1. In2GaAlSb4 [P3m1], -2.4% biaxial strain in the (11-20) plane: PBE strain perpendicular to the (112̄0) plane 1.791 %
2. RuNiAl₂ intermetallic [P4/mmm], +1.5% (001) biaxial strain: PBE a-axis length 3.047 Å, cell length c 5.667 Å, ρ_calc 6.747 g cm⁻³, mean NN distance 2.576 Å, shortest bond length from Al to its first coordination sphere 2.574 Å, longest Al–X distance (X = first-shell neighbor) 3.047 Å
3. Na₃H₆TaO₇ [R3], +0.8% (0001) biaxial strain: PBE strain energy 0.159 meV/atom, mean biaxial stress (tension positive) 0.549 GPa
4. Hf₂SSe₃, isolated sheet, +6% in-plane biaxial strain: CHGNet 0.3.0 (machine-learned potential) min. optical phonon freq. at Γ (imag. as negative) 24.61 cm⁻¹
5. TlGeI₃ [R3m]: LDA (remark: doubtful: the gap is so narrow that the bands may be inverted) electron effective mass m* 0.14 m0
6. indium gallium aluminum nitride In₂Ga₃AlN₆ [Cm]: GFN1-xTB (tight binding) K_0 91 GPa
7. AlBN₂ [P3m1]: revPBE+D3 (remark: doubtful) DOS near E_F (about ±0.4 eV) 0.241 states/eV per atom
8. SnGeS4, sheet: PBE calculated min. direct gap 1.200 eV
9. titanium cobalt nickel silicide TiCoNiSi₆ [P3m1]: PBE enthalpy of formation -0.38 eV/atom
10. Ti [Im3̄m]: r2SCAN average volume per atom 17.2 Å^3/atom [measured: volume = 17.68 Å³/atom (298 K, diffraction)]
11. LiPdAl₂ intermetallic [Fm3̄m]: PBE average volume per atom 14.2 Å^3/atom [measured: volume = 13.81 Å³/atom (diffraction)]
12. zirconium titanium oxide ZrTiO₄ [Cmmm], +0.5% (001) biaxial strain: PBEsol average volume per atom 11.6 Å^3/atom
13. bismuth ruthenium iron oxide BiRuFe₂O₆ [R3], under an applied pressure of 2.5 GPa: r2SCAN (remark: not the ground state) DOS near E_F (about ±0.2 eV) 0.507 states/eV per atom, spin polarization near the Fermi level -76.16 %, highest spin moment of any atom 3.810 Bohr magnetons
14. OsTeSe [Pmn2₁]: r2SCAN Hill-averaged shear modulus G_H 90.15 GPa, VRH-averaged elastic modulus E 222.6 GPa, Poisson's ratio (Hill) 0.234, polycrystalline longitudinal elastic wave velocity v_l 4.973 km s⁻¹, polycrystalline shear wave velocity 2.929 km s⁻¹
15. Sn2Ge2Se5S3, sheet, +1.2% biaxial strain in its plane: LDA (remark: doubtful) electron affinity 5.96 eV
16. TiTaSi [Pnma]: MACE-MPA-0 (machine-learned potential) Hill-averaged shear modulus G_H 95.13 GPa, VRH-averaged elastic modulus E 241.8 GPa, Poisson's ratio (Hill) 0.271, polycrystalline longitudinal elastic wave velocity v_l 5.859 km s⁻¹, polycrystalline shear wave velocity 3.284 km s⁻¹, Debye temperature (elastic) 430.8 K
17. Al2AsSb [P3m1], -3% biaxial strain in the (0001) plane, other dimensions held: r2SCAN mean NN distance 2.488 Å, shortest bond length from Sb to its first coordination sphere 2.562 Å, longest Sb–X distance (X = first-shell neighbor) 2.636 Å
18. MnCu2SiO5 [P4/nmm]: PBE+U enthalpy of formation -1.83 eV/atom
19. gold aluminum selenide AuAlSe₂ [Pmn2₁], uniaxial strain ε = +2.4% along [100]: GW (G0W0 from PBEsol) calculated min. direct gap 1.025 eV
20. Ca₂SbVO₆ [P2₁/c]: LAK (remark: doubtful: it includes the strain energy of another functional's geometry) enthalpy of formation -2.72 eV/atom
21. lanthanum aluminum germanide La₃AlGe [Pm3̄m]: PBE min. optical phonon freq. at Γ (imag. as negative) -60.31 cm⁻¹
22. Ge₃Si₅ [Pm], uniaxial strain ε = -0.8% along [100]: GFN1-xTB (tight binding) average volume per atom 22.7 Å^3/atom
23. Au7GeSi [P3m1]: PBEsol DOS near E_F (about ±0.2 eV) 0.326 states/eV per atom
24. Sn₃SiSe₈ [C2/m]: LDA average volume per atom 24.7 Å^3/atom